Task: estimate the TPSSh result for Ir substituting for V in TaVO5 (Pnma) (1 in 4).
Answer: calculated maximum bandgap in the neighbourhood of the Fermi energy 1.787 eV and calculated electronic gap between occupied and empty levels 1.787 eV

Q: What does HSE06 give for Mo4Sc4B3C3 (P-1, triclinic)?
A: The calculated band gap is 0.00 eV.

Task: estimate the PBEsol result for Sn3In5Cu4 (I-42m, tetragonal).
Answer: density of electronic states g(E) within roughly 0.4 eV on either side of the Fermi level 0.342 states/eV per atom

Q: What does r²SCAN+SOC give for a Pt5W(010) slab (Cmmm, orthorhombic) (11.7 Å slab)?
A: The density of electronic states g(E) within roughly 0.2 eV on either side of the Fermi level is 0.983 states/eV per atom.

Task: estimate the r2SCAN result for Co2C (Pnnm, orthorhombic) (remark: doubtful: the cells may be in different spin or electronic states, so their differences needn't come from the stated change).
Answer: B0 279 GPa

Q: What does r²SCAN+rVV10 give for HgGaTeI (P3m1)?
A: The average volume per atom is 33.1 Å^3/atom.

Q: What does MACE-MPA-0 (machine-learned potential) give for Ga substituting for Au in Pt6AuSn (P4/mmm) (1 in 4)?
A: The ΔE_sub is -2.10 eV.

Q: What does PBEsol give for Ca2RbCsH6 (Fm-3m, cubic)?
A: The E_form is -0.44 eV atom⁻¹.

In the lab, bulk AgInS2 (Pna21) shows a band gap of 1.98 eV (300 K, polarized electroreflectance).
Task: estimate the HSEsol result for the (100) surface of AgInS2 (Pna21) (7.0 Å film).
Answer: calculated band gap 2.11 eV

Task: estimate the HSE06 result for a neutral As-on-P antisite defect in Ga3InPAs3 (R3m, rhombohedral) (32 atoms per supercell, pure elements as reference) (remark: doubtful: it includes the strain energy of another functional's geometry).
Answer: defect formation enthalpy ΔHf -0.04 eV

Task: estimate the PBEsol+DMFT result for vanadium on the Co site in B2 AlCo (Pm-3m, cubic) (on 1 of 16 sublattice sites).
Answer: largest local d moment surviving at long times in the paramagnet 2.403 Bohr magnetons and maximum equal-time d-shell moment 2.831 Bohr magnetons

Task: estimate the PBEsol result for In on the Al site in AlGa3N4 (Fmm2, orthorhombic) (on 1 of 4 sublattice sites).
Answer: ΔE_sub 3.32 eV